[B3LYP] ordered InP₀.₆As₀.₄ (space group I4̄m2, no. 119): calculated lowest direct bandgap = 0.699 eV; vs experimental value: InP0.6As0.4 (alloy, F-43m): band gap 0.93 eV (film, 4 K, photoluminescence)
[PET-OMat-S (machine-learned potential)] Pd₃Ge₂ (space group P6̄m2, no. 187): frequency of the lowest Γ-point optical mode (negative values denote imaginary frequencies) = -28.62 1/cm
[LDA] In2PAs (space group P-4m2), +2% biaxial strain in the (001) plane: lattice constant a = 4.274 Å, unit-cell edge length c = 11.55 Å, density ρ = 5.279 g/cm^3, mean nearest-neighbour distance = 2.573 Å, shortest As nearest-neighbour distance = 2.608 Å, maximum first-shell As–neighbour separation r_max = 2.608 Å
[HSE06] NaLi2Bi3S6 (space group C2/m): calculated lowest direct bandgap = 2.096 eV
[r²SCAN] Pt₆InBi (space group P4/mmm, no. 123), +1.5% uniaxial strain parallel to [001]: N(E) within ~0.2 eV of EF = 0.380 states/eV per atom
[PBE] Al3SbAs2 (space group P3m1), +6.75% shear strain between [11-20] and [1-100]: frequency of the lowest Γ-point optical mode (negative values denote imaginary frequencies) = 50.89 1/cm
[optB88-vdW] Nb (niobium), +2% (001) biaxial strain, out-of-plane dimension fixed (remark: doubtful): energy relative to the unstrained structure = 16.36 meV per atom
[rSCAN] anatase-type zirconia (space group I4₁/amd, no. 141) (remark: doubtful: it includes the strain energy of another functional's geometry): enthalpy of formation = -3.8 eV atom⁻¹; vs experimental value: ZrO2 (phase not stated): formation enthalpy -1097.5 kJ/mol (single crystal, 298.15 K, combustion calorimetry)
[PBEsol] Ta₂GeTe (space group Imm2, no. 44), under biaxial strain of -1.5% in the (010) plane: N(E) within ~0.2 eV of EF = 0.245 states/eV per atom, mean carrier speed at the Fermi energy = 3.638 10⁵ m/s, energy relative to the unstrained structure = 6.387 meV per atom, direction-averaged in-plane stress σip (positive for tension) = -3.542 GPa
[SevenNet-0 (machine-learned potential)] Ir3Ni3Cd8 (space group C2/m), +0.8% biaxial strain in the (010) plane: mean atomic volume = 18 A^3/atom
[PBEsol] ordered Mg₀.₂₅Zn₀.₇₅O (space group R3m, no. 160) (remark: doubtful): static εr = 9
[PET-OMat-S+D3(BJ) (machine-learned potential)] InN (indium nitride), strained +3.6% in shear between [0001] and [11̄00]: frequency of the lowest Γ-point optical mode (negative values denote imaginary frequencies) = 82.65 1/cm